GdMnSi in P4/nmm, +1% biaxial strain in the (100) plane, other dimensions held
functional: DFT (PBEsol)
net moment: 3.1 μB/atom
observed: unstrained GdMnSi (P4/nmm): saturation moment per atom = 1.667 μB (magnetisation)

Mn6S4SeTe in #8, in the unit cell of Cd6S4SeTe
functional: DFT (PBEsol)
net moment: 2.5 μB/atom

Fe2ClI5 in Amm2
functional: rev-vdW-DF2
net moment: 1.0 μB/atom

CrAg5P in P4/mmm, on the lattice of CrPd5P
functional: OFR2
net moment: 0.6 μB/atom

Co10MoNb in #148
functional: r2SCAN-L
net moment: 0.9 μB/atom

Mn3FeZn12 in Im-3m
functional: N12
net moment: 0.5 μB/atom

CeIn3Y2 in #123
functional: HISS
net moment: 0.2 μB/atom

CEu2N2O2 in #164
functional: TM
net moment: 1.7 μB/atom

Ru2FeAl in Fm-3m, +1.6% biaxial strain in the (110) plane
functional: DFT-LDA
remark: not the ground state
net moment: 0.7 μB/atom

Br2Fe2O4Sr3 in #139, in the unit cell of Sr3Fe2O4Cl2
functional: HSEsol
net moment: 0.7 μB/atom

LaFe2Sn in P63/mmc, on the lattice of LaFe2Ge
functional: DFT (PBEsol)
net moment: 0.6 μB/atom

CuNb2O6 in C2/m
functional: PBEsol+SOC
remark: not the ground state
net moment: 0.1 μB/atom

Fe7Ni3 in #12, [001] axis strained uniaxially by +2%
functional: HSE06 hybrid DFT
net moment: 2.3 μB/atom
observed: unstrained Fe0.7Ni0.3 (alloy): saturation moment per atom = 2.272 μB (2 K, mean moment, mainly bcc with minor fcc before annealing)

FeCo3Pt3 in Cm, on the lattice of FeCo3Ni3
functional: HSE06 hybrid DFT
net moment: 1.4 μB/atom

CuP2U in #139, +3% equibiaxial strain in (001)
functional: PBEsol+SOC
remark: doubtful
net moment: 0.2 μB/atom
observed: CuP2U (I4/mmm): net moment = 0.245 μB/atom (by magnetic measurements, on a single crystal)

KMn3O6 in #12
functional: TASK
net moment: 1.0 μB/atom

Be5Fe in #216, FM spin arrangement
functional: r2SCAN meta-GGA
net moment: 0.3 μB/atom

Ba2FeNbO6 in P4/mmm, started as Cm
functional: r2SCAN meta-GGA
net moment: 0.5 μB/atom

NiRuSi in #129
functional: WC
net moment: 0.2 μB/atom

F6HoKNaRb in #129
functional: DFT (PBEsol)
net moment: 0.4 μB/atom

Li2GaMnSe4 in P2/m, spins ferromagnetic
functional: r2SCAN meta-GGA
net moment: 0.5 μB/atom

L12 PtNi3 in Pm-3m, spins alternating (111) planes
functional: OFR2
net moment: 0.0 μB/atom
observed: PtNi3 (Cu3Au type, Pm-3m): saturation moment per atom = 0.415 μB (0 K, ordered state)

Fe5Hf in #216, -1% equibiaxial strain in (001)
functional: DFT-LDA
net moment: 1.5 μB/atom

HfN4Si2V in #160
functional: DFT (PBEsol)
net moment: 0.1 μB/atom